DFT results

compound & symmetry & system & theory & V/N [Å3/atom] & observed \\
\hline
Cd3Hg2Te5 & R3m & at 1 GPa & PET-OMat-S (machine-learned potential) & 35.6 & - \\
cubic GaN & - & - & GGA-PBEsol & 11.4 & GaN (P63mc): volume = 11.52 Å³/atom (diffraction) \\
O6SnSr2Zr & P4/mbm, No. 127 & - & SevenNet-l3i5 (machine-learned potential) & 14.1 & - \\
O3Re & P6322, No. 182 & -3% biaxial strain in the (0001) plane & RPBE & 11.5 & unstrained O3Re (Pm-3m): volume = 13.02 Å³/atom (diffraction) \\